Computed values

CoCu10Pt (No. 12), external pressure of 6 GPa by PBEsol -> density of states within about 0.4 eV of the Fermi level 0.570 states/eV per atom, spin polarisation near the Fermi level -41.85 %, largest spin moment on one atom 1.275 μB
In2SbTe (P4/mmm) by PBEsol -> bulk modulus 54 GPa
CaSe3Sr2 (No. 164) by MACE-MPA-0 (machine-learned potential) -> bulk modulus 45 GPa
AgBHg2Se4 (No. 82), +1.6% (001) biaxial strain, out-of-plane dimension fixed by r2SCAN -> theoretical band gap 0.00 eV
Mo3S5Se (No. 156) by r2SCAN+D3(BJ) (remark: without LO-TO splitting) -> top optical phonon 472 cm-1
CdSe3Sr2 (No. 71) by r2SCAN -> energy of formation -1.76 eV/atom
Al5P2As3 (I-4m2) by GFN1-xTB (tight binding) -> shear modulus (Hill average) 31.56 GPa, Young's modulus (Hill average) 82.12 GPa, elastic constant C11 118.7 GPa, elastic constant C12 32.09 GPa, elastic constant C13 55.33 GPa, elastic constant C33 96.10 GPa
AuBa2P (No. 166) by PET-MAD-S 1.6+D3(BJ) (machine-learned potential) -> energy of formation -1.04 eV/atom
Pt2Sc3Sn3 (No. 189) by AM05 -> energy of formation -0.93 eV/atom
S7SeSn2Ta2 (No. 156), +1.5% [11-20] uniaxial strain by r2SCAN+D3(BJ) -> lattice constant a 3.533 Å, lattice constant c 23.84 Å, density 5.761 g/cm³, mean distance to the nearest neighbour 2.520 Å, shortest distance from S to its first shell of neighbours 2.486 Å, longest distance from S to its first shell of neighbours 2.548 Å
SnSi4 (R-3m), on the lattice of GeSi4 by HSE06 (remark: doubtful) -> theoretical band gap 0.28 eV
CdSiN2 (I-42d) by PBEsol -> elastic constant C33 229.3 GPa, elastic constant C44 130.9 GPa, Poisson's ratio (Hill average) 0.292, longitudinal speed of sound in a polycrystal 7.221 km/s, transverse speed of sound in a polycrystal 3.913 km/s, elastic Debye temperature 571.6 K
Mn5Pt (Cmmm) by PBEsol (remark: doubtful; without LO-TO splitting) -> top optical phonon 275 cm-1
chalcopyrite zinc silicon phosphide, +0.8% [100] uniaxial strain by PET-OMat-S (machine-learned potential) -> energy relative to the unstrained cell 0.391 meV/atom, uniaxial stress, positive in tension 0.816 GPa
Sb2AsP9 (P1) by rVV10 -> mean distance from Sb to its 3 nearest neighbours 2.631 Å
CdPb6Te7 (No. 139) by r2SCAN-L -> hole mass (harmonic mean over directions) 0.269 m_e
half-Heusler DyPtSb by MS0 -> density of states within about 0.4 eV of the Fermi level 1.476 states/eV per atom, spin polarisation near the Fermi level -89.65 %, largest spin moment on one atom 4.697 μB
BaN2Zr (No. 129) by PBEsol -> elastic constant C33 138.3 GPa, elastic constant C44 33.85 GPa, Poisson's ratio (Hill average) 0.336, longitudinal speed of sound in a polycrystal 5.227 km/s, transverse speed of sound in a polycrystal 2.597 km/s, elastic Debye temperature 332.3 K
Co3Al (Fm-3m) by PBEsol+SOC -> density of states within about 0.2 eV of the Fermi level 1.212 states/eV per atom, largest spin moment on one atom 1.691 μB, largest orbital moment on one atom, in size 0.096 μB
Fe6GeNi3Si2 (No. 44) by PET-OMat-S (machine-learned potential) -> bulk modulus 179 GPa
Fe3N (P6322) by HSE06 (remark: doubtful) -> volume 11.3 Å³/atom; vs experiment: volume = 10.58 Å³/atom (diffraction)
TaRhPdAg (Pmmm) by PBEsol -> transverse speed of sound in a polycrystal 2.167 km/s, elastic Debye temperature 293.2 K
O4PbSi (No. 65) by PBEsol -> shear modulus (Hill average) 78.72 GPa, Young's modulus (Hill average) 208.6 GPa, Poisson's ratio (Hill average) 0.325, longitudinal speed of sound in a polycrystal 6.297 km/s, transverse speed of sound in a polycrystal 3.207 km/s, elastic Debye temperature 483.7 K
Cu3HfS4 (No. 215), in the HfAg3S4 lattice by vdW-DF2 -> lowest optical phonon at the zone centre (negative if imaginary) -72.82 cm⁻¹
CsRbTe2 (No. 26), +1% (001) biaxial strain by r2SCAN -> lowest optical phonon at the zone centre (negative if imaginary) 25.74 cm⁻¹
arsenic selenide (No. 12) by r2SCAN+D3(BJ) -> energy of formation -0.12 eV/atom; vs experiment: As2Se3 (phase not stated): formation enthalpy = -24.5 kcal/mol (298 K)
C4Si3V (No. 8) by PBEsol -> volume 10.7 Å³/atom
Ba3In4N4Sr (No. 107) by r2SCAN -> energy of formation -0.52 eV/atom
GaSiTi (No. 63), -1.2% (001) biaxial strain by r2SCAN -> longest distance from Ga to its first shell of neighbours 3.151 Å, strain normal to the (001) plane 0.712 %
AsCuOPd (No. 129) by HSE06 -> density of states within about 0.2 eV of the Fermi level 0.417 states/eV per atom
AuLaO2 (No. 166), +1% (0001) biaxial strain by PBEsol -> lowest optical phonon at the zone centre (negative if imaginary) 81.78 cm⁻¹
MgHgZn2S4 (R3m) by DD-RSH-CAM+SOC -> theoretical band gap 2.45 eV